GGA-PBE run on VRuO4 (space group Cmmm), uniaxially strained by -1.2% along [001] finished: density of states at the Fermi level = 0.600 states/eV per atom, strain energy = 1.030 meV/atom, axial stress under uniaxial loading (tensile positive) = -3.043 GPa
GGA-PBEsol run on NiSbTe4 (space group P2/m) (remark: doubtful: it includes the strain energy of another functional's geometry) finished: formation energy per atom = -0.09 eV/atom
TPSS run on ordered Ge0.25Si0.75O2 (space group Cmmm), (001) plane strained biaxially by +1.6% finished: volume = 8.5 Å³ per atom
MACE-MPA-0 (machine-learned potential) run on Zn2SiGeN4 (space group Pc) finished: lowest q = 0 optical phonon frequency ν_opt (minus sign if imaginary) = 130.5 1/cm
GLLB-SC run on ordered In0.5Ga0.5N (space group Cm), uniaxially strained by +3% along [100] finished: average electron effective mass = 0.08 m_0
WC run on hcp Co (space group P63/mmc), -0.8% biaxial strain in the (0001) plane finished: density of states within about 0.2 eV of the Fermi energy = 0.830 states/eV per atom, spin polarization around the Fermi energy = -63.34 %, largest on-site spin moment = 1.587 Bohr magnetons [observed: unstrained Co (P63/mmc): ordered moment = 1.71 μB (powder, for Co)]
GGA-PBEsol run on PtNi3Al4 (space group Pm) finished: density = 7.867 g/cm3, avg. NN distance rNN = 2.428 Å, cell length a = 5.061 Å, lattice parameter b = 3.907 Å, c-axis length = 5.359 Å, β angle of the conventional unit cell = 107.4 °
GGA-PBE run on Na2TaNbO6 (space group P4mm) (remark: doubtful) finished: average electron effective mass = 0.43 m_0
MACE-MPA-0 (machine-learned potential) run on W2MoN3 (space group Amm2) (remark: without LO-TO splitting) finished: top zone-centre optical mode = 584 1/cm
GGA-PBEsol run on KLaMg2O4 (space group P4/mmm) (remark: doubtful) finished: hole effective mass mh* harmonically averaged over directions = 1.581 m_0
GFN1-xTB (tight binding) run on niobium(IV) selenide, atomically thin sheet, +0.5% in-plane biaxial strain (remark: without LO-TO splitting) finished: top zone-centre optical mode = 262 1/cm
optB88-vdW run on BiTaSe4, atomically thin sheet finished: electron work function = 5.74 eV
HSE06@PBE run on Mg2ZnO3 (space group P-3m1), +0.8% uniaxial strain along [0001] finished: calculated min. direct gap = 5.043 eV
rVV10 run on MgLi2 (space group Fd-3m) finished: volume = 19.5 Å³ per atom
GGA-PBEsol run on Pt2RuNiSi4 (space group Pm) (remark: doubtful: the cells may be in different spin or electronic states, so their differences needn't come from the stated change) finished: density of states within about 0.2 eV of the Fermi energy = 0.362 states/eV per atom
PBE+D3(BJ) run on tungsten triselenide (space group P4/mbm) finished: volume = 33.5 Å³ per atom
HSE run on SnGeO4 (space group Cmmm) finished: calculated min. direct gap = 2.826 eV
GGA-PBEsol run on Al4PAs2Sb (space group R3m), uniaxially strained by -0.5% along [0001] finished: cell length a = 4.067 Å, c-axis length = 39.72 Å, density = 3.595 g/cm3, avg. NN distance rNN = 2.449 Å, minimum first-shell distance around Sb = 2.575 Å, distance from Sb to its farthest first-shell neighbor = 2.644 Å
PET-OMAD-S (machine-learned potential) run on Nb2MoRu3Si3 (space group Amm2) finished: lowest q = 0 optical phonon frequency ν_opt (minus sign if imaginary) = 98.91 1/cm
GGA-PBEsol run on LuBiAl2O6 (space group P4/mmm) finished: calculated band gap Eg = 2.81 eV
optB88-vdW run on GeSi2 (space group Cm), +0.8% uniaxial strain along [010] finished: calculated band gap Eg = 0.45 eV
GGA-PBEsol run on Zn4ZrSb2As2 (space group P4/mmm), (001) plane strained biaxially by +3% (remark: doubtful) finished: strain energy = 13.96 meV/atom
LDA run on In2GaN3 (space group P-3m1), +2.25% (10-10) biaxial strain, out-of-plane dimension fixed finished: calculated band gap Eg = 0.28 eV
PET-OMat-S (machine-learned potential) run on Sc2In3BN6 (space group Cm) finished: volume = 13.7 Å³ per atom
GGA-PBEsol run on YScInN3 (space group P3m1), uniaxially strained by -2% along [0001] finished: static dielectric constant κ = 42.8
HSE06@PBE run on BeZnSeTe (space group P3m1), -3% biaxial strain in the (0001) plane finished: calculated min. direct gap = 1.945 eV
GGA-PBE run on Sm4ScCo5Ge5 (space group R3m) finished: cell length a = 4.079 Å, c-axis length = 62.97 Å
GGA-PBEsol run on NaAgH2O2 (space group Pm) finished: cell length a = 3.348 Å, lattice parameter b = 3.421 Å, c-axis length = 5.648 Å, density = 4.362 g/cm3, avg. NN distance rNN = 1.443 Å, β angle of the conventional unit cell = 104.0 °
GGA-PBE run on cubic perovskite caesium calcium fluoride (space group Pm-3m), strained +3.38% in shear between [110] and [001] finished: lowest q = 0 optical phonon frequency ν_opt (minus sign if imaginary) = 73.91 1/cm, orientationally averaged electronic relative permittivity εr,∞ = 2.314, directionally averaged long-wavelength refractive index = 1.521
GGA-PBE run on L12 NbRu3 (space group Pm-3m) finished: elastic stiffness coefficient c44 = 171.0 GPa, isotropic Poisson ratio (VRH) = 0.293, longitudinal acoustic velocity (polycrystalline average) = 6.303 km s⁻¹, S-wave velocity of the polycrystalline material = 3.413 km s⁻¹, Debye temperature from elastic constants = 462.4 K
EAM (force field) run on Al3FeCo2Ni2 (space group I4mm), uniaxially strained by +0.8% along [100] finished: volume = 12.7 Å³ per atom
GGA-PBE run on CoNiSn8 (space group C222) finished: volume = 23.5 Å³ per atom